Simulation summary

GeSSe, 2D form by HSE03 -> computed band gap 0.60 eV
RbK2MnF7 (space group P4/mbm, #127) by DFT (r2SCAN) -> net moment 0.27 μB/atom
BaYO3 (space group Imma) by DFT (PBE) -> energy of formation -2.75 eV/atom
alpha-Si3N4, -1.2% (0001) biaxial strain by GFN1-xTB (tight binding) -> volume 11.3 Å³/atom; vs measured: unstrained Si3N4 (P31c): volume 10.49 Å³/atom (diffraction)